Computed values

Within r2SCAN, NaInW2O8 (P2/c) is found to have a calculated E_gap of 3.71 eV.
Within DD-RSH-CAM with spin-orbit coupling, CdBr (cadmium bromide) (I4/mmm) is found to have a calculated E_gap of 2.14 eV.
Within HSE06, TlCl3 (thallium chloride) (C2/m) is found to have a calculated E_gap of 3.31 eV.
Within HSE06, PbTi2SnO6 (lead titanium tin oxide) (P4mm) is found to have a calculated E_gap of 1.91 eV.
Within HSE06, tetragonal CsPb2Cl5 (I4/mcm) is found to have a calculated E_gap of 4.79 eV. In the lab, it shows an optical gap of 4.27 eV (tetragonal layered, optical absorption).
Within HSE06, LaCuSe2 (lanthanum copper selenide) (P21/c) is found to have a calculated E_gap of 1.73 eV.
β-NbON was studied in HSE06, where its calculated E_gap equals 2.74 eV. As measured, NbON (P21/c) has a band gap of 2.1 eV (film).
Pb2ZnWO6 (Fm-3m) was studied in HSE06, where its calculated E_gap equals 3.74 eV.
Within HSE06, RbPbSnTe2Cl (Pmn21) is found to have a calculated E_gap of 1.17 eV.
Within PBE, HgCo2S2 (mercury cobalt sulfide) (I4/mmm) is found to have a calculated E_gap of 0.00 eV.
Within HSE06, CsMgI3 (cesium magnesium iodide) (P63/mmc) is found to have a calculated E_gap of 4.05 eV. As measured, it has a band gap of 4.8 eV (CsNiCl3 type, approximate value).
Cs2KBiCl6 (cesium potassium bismuth chloride) (P21/c) was studied in DD-RSH-CAM with spin-orbit coupling, where its calculated E_gap equals 5.66 eV. Measurements on Cs2KBiCl6 (Fm-3m) find an optical gap of 3.35 eV (powder, diffuse reflectance).